Calculated properties

Bi7C12La21Mn8 [Fm-3m] / r²SCAN / volume 24.5 Å³ per atom [expt.: volume 23.86 Å³/atom (295 K, diffraction)]
Tl3Pb2BiSe6 [C2/m] / r2SCAN+rVV10 / volume 28.3 Å³ per atom
scheelite-type IKO4 / r²SCAN / volume 17.2 Å³ per atom [expt.: volume 17.49 Å³/atom (diffraction)]
ω-Al7Cu2Rh / r²SCAN / volume 15.0 Å³ per atom
C9H16DyNaO9 [P-1] / r2SCAN+rVV10 / volume 9.2 Å³ per atom
Ce6PaS12 [R-3] / r2SCAN+rVV10 / volume 26.4 Å³ per atom
ZnPdGaO4 [C2/m] / r²SCAN / volume 11.0 Å³ per atom
C16H20INO2 [P-1] / r2SCAN+rVV10 / volume 9.6 Å³ per atom
CMn3Si [Cmcm] / r²SCAN / volume 10.9 Å³ per atom
Fe3N [C2221] / r²SCAN / volume 10.5 Å³ per atom [expt.: Fe3N (P6322): volume 10.58 Å³/atom (diffraction)]
Ba2CrNpO6 [Fm-3m] / r2SCAN+U / volume 14.3 Å³ per atom
YCoNiSi2 [I-4m2] / r²SCAN / volume 14.8 Å³ per atom